{"formula": "Pb₂CdNSb", "sg": "P4/mmm", "xc": "SCAN", "cell volume per atom [A^3/atom]": 24}
{"formula": "C₄H₉NO₄S", "sg": "Pc", "xc": "MACE-MPA-0+D3(BJ) (machine-learned potential)", "cell volume per atom [A^3/atom]": 10, "observed": "volume 9.66 Å³/atom (133 K, diffraction)"}
{"formula": "Al₄InGaN₂", "sg": "P6̄m2", "xc": "GGA-PBEsol", "cell volume per atom [A^3/atom]": 13}
{"formula": "TiInCl6", "sg": "R-3", "xc": "GGA-PBEsol", "cell volume per atom [A^3/atom]": 23}